Simulation summary

We ran HSE06 on orthorhombic TiAgZnAl (Pmmm) (remark: doubtful: it relaxed to a cell whose proportions differ from the given one's by over 8%) and found that its bulk modulus is 109 GPa.
When tetragonal V₄GaSi (P4/mmm) is calculated with GGA-PBEsol, the volume is 13.1 Å³/atom.
We ran HISS on B19 WIr and found that its density of states within about 0.2 eV of the Fermi level is 0.480 states/eV per atom and its mean Fermi velocity is 6.403 10⁵ m/s.
When orthorhombic WTi₃Si₂Ge₂ (Pmmm) is calculated with HSEsol, the density of states within about 0.2 eV of the Fermi level is 0.408 states/eV per atom.
We ran HSE06 on LaOBr (P4/nmm) (at 1 GPa) and found that its volume is 21.4 Å³/atom. In the lab, LaOBr (P4/nmm) at ambient pressure shows a volume of 21.07 Å³/atom (diffraction).
When LaIrAsO (P4/nmm) is calculated with MACE-MPA-0 (machine-learned potential), the elastic constant C44 is 45.09 GPa, the Poisson's ratio (Hill average) is 0.301, the longitudinal speed of sound in a polycrystal is 4.401 km/s, the transverse speed of sound in a polycrystal is 2.349 km/s and the elastic Debye temperature is 298.1 K.
When tetragonal V₂WIn (P4/mmm) is calculated with PBEsol+DMFT, the largest lasting moment of a d shell in the paramagnet is 0.349 μB, the largest instantaneous moment of a d shell is 1.904 μB and the mass enhancement of the quasiparticles is 1.359.
When tetragonal B₂CSe (I4̄2d) is calculated with GGA-PBEsol, the mean electron mass is 0.32 m_e.